Computed values

- pyrite-type RuS2 (space group Pa-3): GGA-PBEsol calculated widest band gap in the vicinity of the Fermi level 0.482 eV, calculated energy of the lowest unoccupied state relative to the highest occupied state 0.482 eV [experiment: band gap = 1.3 eV (pyrite, indirect, approximate, optical absorption)]
- AlB5N6 (space group Cm), neutral O interstitial, 36-atom cell: LDA calculated widest band gap in the vicinity of the Fermi level 1.579 eV, calculated energy of the lowest unoccupied state relative to the highest occupied state 1.579 eV
- gamma-CuI: B3LYP calculated widest band gap in the vicinity of the Fermi level 3.217 eV, calculated energy of the lowest unoccupied state relative to the highest occupied state 3.217 eV [experiment: band gap = 2.95 eV (sphalerite, 298 K, direct)]
- SiGe (space group Pmma), -1.2% biaxial strain in the (100) plane ({110} of the parent cubic lattice): GGA-PBEsol calculated widest band gap in the vicinity of the Fermi level 0.271 eV, calculated energy of the lowest unoccupied state relative to the highest occupied state 0.271 eV [experiment: Si0.5Ge0.5 (alloy, amorphous): optical gap = 1.45 eV (film, hydrogenated a-Si,Ge:H, about 50 at.% Ge, glow discharge, Tauc plot)]
- Al5Sb4Bi (space group I-4m2), neutral Al interstitial, 50-atom cell: LDA calculated widest band gap in the vicinity of the Fermi level 0.772 eV, calculated energy of the lowest unoccupied state relative to the highest occupied state 0.000 eV
- Mg4SSe3 (space group R3m), Sb atom occupying a Se lattice site (site 1 of 3), site fraction 1/12: MS2 (remark: doubtful: the moment doesn't fit the electron count, so bands are partly filled on this k-mesh) calculated widest band gap in the vicinity of the Fermi level 1.651 eV, calculated energy of the lowest unoccupied state relative to the highest occupied state 0.000 eV
- monoclinic ZrO2 (space group P21/c): mBJ calculated widest band gap in the vicinity of the Fermi level 4.606 eV, calculated energy of the lowest unoccupied state relative to the highest occupied state 4.606 eV [experiment: band gap = 5.3 eV]
- TaK3O8 (space group I-42m), neutral K vacancy (4-fold site), 24-site supercell: HSE calculated widest band gap in the vicinity of the Fermi level 4.718 eV, calculated energy of the lowest unoccupied state relative to the highest occupied state 0.000 eV, total magnetic moment per cell 1 Bohr magnetons, maximum local spin moment 0.105 Bohr magnetons
- AlInPSb (space group R3m), neutral In vacancy, 28-site supercell: GGA-PBEsol calculated widest band gap in the vicinity of the Fermi level 0.412 eV, calculated energy of the lowest unoccupied state relative to the highest occupied state 0.000 eV
- Bi3SbSe3Te3, Br substituting for Se (next to 3 Bi) in a sheet, 1 in 6: revPBE calculated widest band gap in the vicinity of the Fermi level 0.690 eV, calculated energy of the lowest unoccupied state relative to the highest occupied state 0.000 eV
- Ta2SrBa3O9 (space group P-3m1), neutral O vacancy (6-fold site), 30-site supercell: GGA-PBE calculated widest band gap in the vicinity of the Fermi level 2.361 eV, calculated energy of the lowest unoccupied state relative to the highest occupied state 0.257 eV
- arsenopyrite (FeAsS), Sn atom occupying an As lattice site, site fraction 1/12: GGA-PBEsol calculated widest band gap in the vicinity of the Fermi level 0.648 eV, calculated energy of the lowest unoccupied state relative to the highest occupied state 0.000 eV [experiment: undoped FeAsS (P21/c): band gap = 0.78 eV]
- Cu10Hg2Sb4S13 (space group I-42m): RPBE calculated widest band gap in the vicinity of the Fermi level 0.315 eV, calculated energy of the lowest unoccupied state relative to the highest occupied state 0.106 eV
- MgZnO2 (space group P3m1): HSE calculated widest band gap in the vicinity of the Fermi level 3.391 eV, calculated energy of the lowest unoccupied state relative to the highest occupied state 3.391 eV [experiment: Mg0.5Zn0.5O (alloy): band gap = 4.5 eV (film)]
- Sn2STe (space group R-3m): LAK calculated widest band gap in the vicinity of the Fermi level 0.227 eV, calculated energy of the lowest unoccupied state relative to the highest occupied state 0.227 eV
- NbTa3O10 (space group Pm): GGA-PBE calculated widest band gap in the vicinity of the Fermi level 1.874 eV, calculated energy of the lowest unoccupied state relative to the highest occupied state 1.874 eV
- MgZn2O3 (space group R3), Cl substituting for O (site 3 of 4), 16.7% Cl: optB88-vdW calculated widest band gap in the vicinity of the Fermi level 1.626 eV, calculated energy of the lowest unoccupied state relative to the highest occupied state 0.000 eV [experiment: MgZn2O3 (alloy, P63mc): band gap = 3.99 eV (film, optical transmission)]
- TaGaCd2P4 (space group Pmm2), Ge atom occupying a P lattice site (next to 2 Cd and 2 Ta), site fraction 1/16: PBE0 calculated widest band gap in the vicinity of the Fermi level 0.948 eV, calculated energy of the lowest unoccupied state relative to the highest occupied state 0.948 eV, maximum local spin moment 0.140 Bohr magnetons
- ZrSi3O8 (space group C2), N atom occupying an O lattice site (site 2 of 4), site fraction 1/16: HSE06@PBE calculated widest band gap in the vicinity of the Fermi level 3.108 eV, calculated energy of the lowest unoccupied state relative to the highest occupied state 2.673 eV, total magnetic moment per cell 1 Bohr magnetons, maximum local spin moment 0.282 Bohr magnetons
- ZnGeCS (space group I212121), I atom occupying a S lattice site, site fraction 1/8: vdW-DF calculated widest band gap in the vicinity of the Fermi level 0.298 eV, calculated energy of the lowest unoccupied state relative to the highest occupied state 0.000 eV
- GaInSSe, 2D sheet: HSE calculated widest band gap in the vicinity of the Fermi level 2.445 eV, calculated energy of the lowest unoccupied state relative to the highest occupied state 2.445 eV
- α-GeTe, neutral Te vacancy, 32-atom supercell at +1.6% (0001) epitaxial strain: PBE0 calculated widest band gap in the vicinity of the Fermi level 1.605 eV, calculated energy of the lowest unoccupied state relative to the highest occupied state 1.605 eV [experiment: undoped GeTe (R3m): optical gap = 0.5 eV]
- HfSiO4 (space group F-43m), neutral O vacancy, 24-site supercell: HSE06@PBE calculated widest band gap in the vicinity of the Fermi level 4.663 eV, calculated energy of the lowest unoccupied state relative to the highest occupied state 4.663 eV [experiment: undoped HfSiO4 (amorphous): band gap = 6.0 eV]
- β-NaFeO2-type MgSiN2, neutral native Si interstitial, 32-site supercell: LAK calculated widest band gap in the vicinity of the Fermi level 2.108 eV, calculated energy of the lowest unoccupied state relative to the highest occupied state 2.108 eV [experiment: undoped MgSiN2 (Pna21): band gap = 5.6 eV (X-ray emission and absorption)]